[PBE] orthorhombic WCrO₆ in Cmm2 (remark: doubtful): hole effective mass mh* harmonically averaged over directions = 1.874 m₀
[PBEsol] monoclinic Ba₂LaAg₅S₆ in C2/m, -1.2% biaxial strain in the (001) plane: lattice parameter a = 13.61 angstrom, lattice constant b = 4.174 angstrom, unit-cell edge length c = 11.14 angstrom, calculated density = 6.025 g/cc, average nearest-neighbor distance = 2.604 angstrom, minimum first-shell coordination distance d_min of Ag = 2.371 angstrom; vs observed: Ba2LaAg5S6 (C2/m): a = 13.909, b = 4.229, c = 11.213 Å (single crystal, 115 K, single-crystal X-ray diffraction, on the paper's own axes)
[PET-OMat-S (machine-learned potential)] orthorhombic PtNiGeSi in Pmn2₁, +3% uniaxial strain along [010]: E_strained − E_unstrained = 3.019 meV/atom, uniaxial normal stress (compression negative) = 2.320 GPa
[PBE] TmSmFe4Co13 in R3m: average volume per atom = 12.9 Å3/atom
[PET-OMAD-S+D3(BJ) (machine-learned potential)] hexagonal AlBNSb in P6̄m2: stiffness matrix element C44 = 3.97 GPa, polycrystalline Poisson's ratio ν (Hill average) = 0.393
[PBE] InScO3 in P63/mmc: calculated smallest direct gap = 2.196 eV
[PBE+SOC] tetragonal HfTiMoN₃ in I4mm (remark: doubtful: the k-mesh, or the interpolation on it, may be too coarse): density of states N(E) averaged over approximately EF ± 0.2 eV = 0.402 states/eV per atom
[PBE] Ca2V2O5 in Pbam, -1.2% uniaxial strain along [100] (remark: not the ground state): total magnetic moment per atom = 0.39 Bohr magnetons per atom
[r2SCAN] tetragonal AgO in P4₂/mmc, +1.5% biaxial strain in the (001) plane: lowest Γ-point phonon frequency excluding acoustic modes (imaginary reported as negative) = 118.3 1/cm
[MACE-MPA-0 (machine-learned potential)] tetragonal NbAs₂ in I4/mmm: formation energy = -0.37 eV per atom
[TPSS] monoclinic Ti₄MoAl₃ in Cm, -3% biaxial strain in the (100) plane: calculated VBM–CBM gap = 0.00 eV
[PBE] Li2ZrTeO6 in R3: lattice parameter a = 5.223 angstrom, unit-cell edge length c = 14.02 angstrom, calculated density = 4.942 g/cc, average nearest-neighbor distance = 1.972 angstrom; vs observed: a = 5.172, c = 13.847 Å (powder XRD)
[LDA] orthorhombic WMoSi₄ in Cmmm, -3% biaxial strain in the (100) plane: lowest Γ-point phonon frequency excluding acoustic modes (imaginary reported as negative) = 183.5 1/cm
[PBEsol+SOC] cubic LiAlPtSn in F4̄3m: calculated VBM–CBM gap = 0.00 eV
[HSE06] InGa3P4 in R3m, +3% biaxial strain in the (0001) plane: calculated smallest direct gap = 1.546 eV
[CHGNet 0.3.0 (machine-learned potential)] rhombohedral Pb₄SeTe₃ in R3̄m, +1.2% biaxial strain in the (0001) plane: average volume per atom = 34.3 Å3/atom
[rev-vdW-DF2] hexagonal GaB₅N₃P₃ in P6̄m2, at 1 GPa: volume strain εV = -3.236 %
[r2SCAN] tetragonal Pt₂NI in P4̄m2: average volume per atom = 18.9 Å3/atom
[revPBE] cubic Sr₃VO₄ in Pm3̄m: total magnetic moment per atom = 0.00 Bohr magnetons per atom
[PET-OMat-S (machine-learned potential)] wurtzite BP: formation energy = -0.41 eV per atom; vs observed: BP (cubic, F-43m): formation enthalpy -115.5 kJ/mol (298 K)
[PBEsol] orthorhombic AgCuRu₂ in Pmmm: average volume per atom = 13.9 Å3/atom
[RPBE] tetragonal SrCaCo₂O₄ in I4/mmm: total magnetic moment per atom = 0.50 Bohr magnetons per atom
[HSE06@PBE] monoclinic Si₂GeN₄ in P2₁/m, +2% uniaxial strain along [010], other dimensions held: calculated smallest direct gap = 5.194 eV
[PBEsol] wurtzite AlN in P63mc: incompressibility = 201 GPa; vs observed: bulk modulus 208 GPa (wurtzite, powder, high-pressure XRD)
[PBE] tetragonal HfO₂ in P4₂/nmc, -3.6% biaxial strain in the (001) plane, other dimensions held: calculated VBM–CBM gap = 4.36 eV; vs observed: unstrained HfO2 (phase not stated): band gap 5.5 eV
[PBE] tetragonal Nb₄N₅ in I4/m, -4.5% biaxial strain in the (100) plane, other dimensions held: average nearest-neighbor distance = 2.041 angstrom, minimum first-shell coordination distance d_min of N = 2.013 angstrom, maximum first-shell N–neighbour separation r_max = 2.209 angstrom
[GLLB-SC] tetragonal ScZnAlC₂ in P4̄m2, at 8 GPa: calculated VBM–CBM gap = 1.65 eV
[optB88-vdW] trigonal InGaN₂ in P3m1, -1% biaxial strain in the (10-10) plane (remark: doubtful: the gap is so narrow that the bands may be crossed or inverted): calculated VBM–CBM gap = 0.14 eV; vs observed: In0.5Ga0.5N (alloy, wurtzite, P63mc): band gap 1.75 eV (film, 295 K, optical absorption)
[PBE] B2 RuAl in Pm3̄m, +1.6% uniaxial strain along [001], other dimensions held: density of states N(E) averaged over approximately EF ± 0.2 eV = 0.824 states/eV per atom, average Fermi velocity = 5.385 10⁵ m/s, E_strained − E_unstrained = 3.373 meV/atom, uniaxial normal stress (compression negative) = 4.809 GPa
[r2SCAN] Cu3Au-type TiPt₃, +2.4% biaxial strain in the (001) plane: lowest Γ-point phonon frequency excluding acoustic modes (imaginary reported as negative) = 80.54 1/cm
[r2SCAN] orthorhombic Sr₂Cu₂VO₅ in Immm: total magnetic moment per atom = 0.00 Bohr magnetons per atom
[r2SCAN] rhombohedral Mg₂SnGeO₆ in R3: hole effective mass mh* harmonically averaged over directions = 2.267 m₀